Computed values

FeNaH3 in Pm-3m by PBEsol → atomic volume 7.8 Å³/atom
Os2MnO6 in R3 by r2SCAN+U → atomic volume 11.5 Å³/atom
Sr2CeIrO6 in P21/c by PBE → atomic volume 14.4 Å³/atom [measured: volume 14.07 Å³/atom (diffraction)]
orthorhombic Cu2GeSe3 by HSE06 → atomic volume 21.9 Å³/atom [measured: Cu2GeSe3 (Cc): volume 21.48 Å³/atom (293 K, diffraction)]
defect chalcopyrite CdAl2Se4 in I-4 by HSEsol → atomic volume 25.2 Å³/atom [measured: volume 25.20 Å³/atom (diffraction)]
KSnN in P63mc by r2SCANh → atomic volume 20.3 Å³/atom
MnPdGe in P-62m by r2SCAN → atomic volume 15.4 Å³/atom [measured: volume 15.17 Å³/atom (diffraction)]
CrFeBr6 in R3 by r2SCAN+rVV10 → atomic volume 26.8 Å³/atom
Hf3La4O12 in R-3 by PBE → atomic volume 13.9 Å³/atom
Au2Ni4Si7 in C2/m by r2SCAN → atomic volume 13.8 Å³/atom
YLi6Sb3 in Immm by r2SCAN → atomic volume 21.1 Å³/atom
Tl2PdEu in Cmcm by PBE → atomic volume 25.8 Å³/atom [measured: volume 24.55 Å³/atom (diffraction)]
HfLi2N2 in P42/nnm by r2SCAN → atomic volume 11.0 Å³/atom
Pt5Cu4Sb in P-1 by r2SCAN → atomic volume 14.5 Å³/atom
CoMnB in Pbam by r2SCAN → atomic volume 9.3 Å³/atom
Li2NiMn2O6 in C2/m by r2SCAN → atomic volume 9.3 Å³/atom [measured: Li2NiMn2O6 (Cmce): volume 9.74 Å³/atom (diffraction)]